Calculated properties

[r²SCAN+U] Mn(AsF6)F2 [C2/m, monoclinic]: volume per atom = 12.7 Å3/atom
[PBEsol] KNiSe [P63/mmc, hexagonal]: volume per atom = 22.7 Å3/atom
[r²SCAN+U] BaSrCo2O5 [P4/mbm]: volume per atom = 13.6 Å3/atom
[r²SCAN0] potassium tetrafluoroborate [Cmcm, orthorhombic]: volume per atom = 15.5 Å3/atom [observed: KBF4 (Pnma): volume 13.97 Å³/atom (diffraction)]
[r²SCAN] CaScSi [I4/mmm]: volume per atom = 24.4 Å3/atom
[r²SCAN+U+rVV10] MoCl2 [I4/mmm]: volume per atom = 25.1 Å3/atom [observed: MoCl2 (Cmce): volume 24.79 Å³/atom (diffraction)]
[r²SCAN+rVV10] RbK2LuBr6 [P21, monoclinic]: volume per atom = 34.9 Å3/atom
[r²SCAN+rVV10] scheelite-type potassium periodate: volume per atom = 16.6 Å3/atom [observed: volume 17.49 Å³/atom (diffraction)]
[PBE] Ba3Lu4O9 [R32, rhombohedral]: volume per atom = 16.6 Å3/atom [observed: Ba3Lu4O9 (R3): volume 16.24 Å³/atom (diffraction)]
[r²SCAN] ScMg5Au4 [Pmn21, orthorhombic]: volume per atom = 18.6 Å3/atom
[r²SCAN] SmRh6Be2In [Fm-3m, cubic]: volume per atom = 14.9 Å3/atom
[r²SCAN+rVV10] BaRh2Sb [P63/mmc, hexagonal]: volume per atom = 24.3 Å3/atom
[HSEsol] Rb2Pd3Se4 [Fmmm]: volume per atom = 26.6 Å3/atom
[r²SCAN+rVV10] In2TiBr6 [Fm-3m, cubic]: volume per atom = 29.5 Å3/atom
[r²SCAN+rVV10] Li2SiS3 [Cmc21, orthorhombic]: volume per atom = 19.3 Å3/atom
[r²SCAN+U] Pb2Mn7O9 [Amm2, orthorhombic]: volume per atom = 15.2 Å3/atom
[r²SCAN] Ac2CdO2S2 [P-4m2, tetragonal]: volume per atom = 22.3 Å3/atom
[r²SCAN+U] SrNiTeO6 [P6322, hexagonal]: volume per atom = 13.2 Å3/atom
[r²SCAN+rVV10] TaTe2Br6 [P-1]: volume per atom = 33.7 Å3/atom [observed: volume 32.77 Å³/atom (diffraction)]
[r²SCAN] SrPtZn2 [Cmcm]: volume per atom = 21.6 Å3/atom
[r²SCAN] Bi2Al2Cr2O9 [P2, monoclinic]: volume per atom = 12.2 Å3/atom
[r²SCAN+rVV10] H2SO4 [C2/c]: volume per atom = 10.4 Å3/atom [observed: volume 11.15 Å³/atom (diffraction)]
[r²SCAN] SrNi [P63/mmc, hexagonal]: volume per atom = 25.6 Å3/atom
[r²SCAN+U] CaFeF6 [P-1, triclinic]: volume per atom = 13.8 Å3/atom
[r²SCAN+rVV10] TlLaAg2Te4 [P4mm, tetragonal], no spin: volume per atom = 28.9 Å3/atom
[HSE06] CsLuW2O8 [P-3m1]: volume per atom = 21.8 Å3/atom [observed: CsLuW2O8 (P2/c): volume 14.43 Å³/atom (diffraction)]
[r²SCAN] Ra3FeRuO7 [I4mm, tetragonal]: volume per atom = 15.5 Å3/atom
[r²SCAN] NdCuGa3 [I4mm, tetragonal]: volume per atom = 18.4 Å3/atom [observed: volume 18.39 Å³/atom (293 K, diffraction)]
[optB86b-vdW] Cs3TlPoS [P-1, triclinic]: volume per atom = 42.9 Å3/atom
[r²SCAN] FeIrSi [Pnma, orthorhombic]: volume per atom = 13.7 Å3/atom
[r²SCAN] Mn4GeSe2 [I4/mmm, tetragonal]: volume per atom = 21.7 Å3/atom
[PBE] Na4MnAsCl3 [P4/nmm, tetragonal]: volume per atom = 22.4 Å3/atom